RbSb2Se4 [P-1] / r2SCAN+rVV10 / computed direct gap E_g^dir 1.59 eV
silver zinc gallium sulfide AgZnGaS3 [I-42d] / r2SCAN+rVV10 / computed direct gap E_g^dir 1.70 eV
aluminum chromium fluoride Al2CrF9 [P-3m1] / r2SCAN+U / computed direct gap E_g^dir 3.97 eV
Ba3V4O13 [C2/c] / HSE / computed direct gap E_g^dir 4.62 eV
chalcopyrite LiInTe2 [I-42d] / HSE / computed direct gap E_g^dir 2.26 eV / computed energy gap including spin-orbit interaction 1.97 eV [experiment: band gap 1.46 eV (chalcopyrite)]
barium lanthanum gallium oxide BaLaGa3O7 [Cmm2] / HSE / computed direct gap E_g^dir 5.13 eV / computed energy gap including spin-orbit interaction 5.11 eV / density ρ 5.48 g cm⁻³ / E_hull (compound itself excluded from the hull) -16 meV/atom
barium bismuth oxide Ba2Bi2O5 [P2_1/c] / HSE / computed direct gap E_g^dir 3.10 eV / computed energy gap including spin-orbit interaction 2.96 eV / density ρ 7.46 g cm⁻³ / E_hull (compound itself excluded from the hull) 28 meV/atom
K2ZrGe2O7 [C2/c] / HSE / computed direct gap E_g^dir 5.95 eV / computed energy gap including spin-orbit interaction 5.95 eV / density ρ 4.03 g cm⁻³ / E_hull (compound itself excluded from the hull) -44 meV/atom
Bi2Pt2O7 pyrochlore / HSE / computed direct gap E_g^dir 2.28 eV / computed energy gap including spin-orbit interaction 1.84 eV / density ρ 10.95 g cm⁻³ / E_hull (compound itself excluded from the hull) -15 meV/atom
monoclinic Lu2O3 [C2/m] / HSE / computed direct gap E_g^dir 5.74 eV / computed energy gap including spin-orbit interaction 5.69 eV [experiment: Lu2O3 (Ia-3): band gap 5.5 eV; Lu2O3 (cubic, Ia-3): band gap 5.8 eV]
Zn3Ga2Se6 [C2] / HSE / computed direct gap E_g^dir 2.16 eV / computed energy gap including spin-orbit interaction 2.06 eV
NaTbSi2O6 [P-1] / HSE (remark: 4f levels left out) / computed direct gap E_g^dir 6.07 eV
vacancy-ordered double perovskite Cs2TiCl6 / HSE / computed direct gap E_g^dir 3.59 eV / computed energy gap including spin-orbit interaction 3.55 eV [experiment: Cs2TiCl6 (Fm-3m): optical gap 2.54 eV (film, optical absorption onset)]
silver indium tungsten oxide AgInW2O8 [P2/c] / HSE / computed direct gap E_g^dir 3.59 eV [experiment: AgInW2O8 (P2/c): band gap 3.12 eV (nanostructure, UV-vis diffuse reflectance)]
Cu2MgSiSeS3 [Cm] / HSE / computed direct gap E_g^dir 2.71 eV / computed energy gap including spin-orbit interaction 2.70 eV
Cs3GeTe3 [C2/c] / HSE / computed direct gap E_g^dir 1.93 eV
bismuth magnesium oxide BiMg2O4 [C2/m] / HSE / computed direct gap E_g^dir 1.49 eV / computed energy gap including spin-orbit interaction 0.54 eV
calcium zinc nitride CaZn2N2 [P-3m1] / HSE / computed direct gap E_g^dir 1.95 eV [experiment: band gap 1.98 eV (trigonal, isostructural to CaMg2N2, ceramic, 10 K, photoluminescence)]
GeS2 [P4_2/nmc] / HSE06+D3 / computed direct gap E_g^dir 2.51 eV / computed energy gap including spin-orbit interaction 2.35 eV / density ρ 3.53 g cm⁻³ / E_hull (compound itself excluded from the hull) 17 meV/atom [experiment: GeS2 (orthorhombic, Fdd2): density 2.94 g/cm³ (single crystal); GeS2 (phase not stated): band gap 3.4 eV]
aragonite-type LaBO3 / HSE / computed direct gap E_g^dir 6.70 eV / density ρ 5.31 g cm⁻³ / E_hull (compound itself excluded from the hull) -62 meV/atom [experiment: LaBO3 (high-temperature monoclinic, P21/m): density 5.06 g/cm³ (directly measured density)]
iron tantalum oxide FeTa2O6 [P4_2/mnm] / HSE / computed direct gap E_g^dir 2.54 eV
Sc2TeS2 [Immm] / HSE / computed direct gap E_g^dir 2.07 eV
Rb2Ga2B2P4O16(OH)2 [P1] / HSE / computed direct gap E_g^dir 7.00 eV
tungsten sulfide WS2 [P6_3/mmc] / HSE06+D3 / computed direct gap E_g^dir 2.40 eV / density ρ 8.19 g cm⁻³ / E_hull (compound itself excluded from the hull) -911 meV/atom [experiment: smallest direct gap 1.98 eV (300 K, A exciton transition energy, exciton binding not added), density 7.7325 g/cm³ (molybdenite, 299 K, X-ray diffraction)]
BeCdGe2P4 [I-4] / HSE / computed direct gap E_g^dir 2.01 eV / density ρ 4.08 g cm⁻³
monoclinic CaC2-III / HSE / computed direct gap E_g^dir 4.11 eV
In2TeS5 [P1] / HSE / computed direct gap E_g^dir 2.72 eV / computed energy gap including spin-orbit interaction 2.52 eV
GeSiO4 [I-4] / HSE / computed direct gap E_g^dir 6.83 eV / computed energy gap including spin-orbit interaction 6.74 eV
CuGePS [Pca2_1] / HSE / computed direct gap E_g^dir 1.56 eV / computed energy gap including spin-orbit interaction 1.26 eV
yttrium copper telluride YCuTe2 [P3m1] / HSE / computed direct gap E_g^dir 2.10 eV
RbNaSmNbO5 [P4/nmm] / HSE (remark: 4f levels left out) / computed direct gap E_g^dir 5.01 eV
SnGeSi2 [I-42d] / HSE / computed direct gap E_g^dir 1.20 eV / computed energy gap including spin-orbit interaction 0.97 eV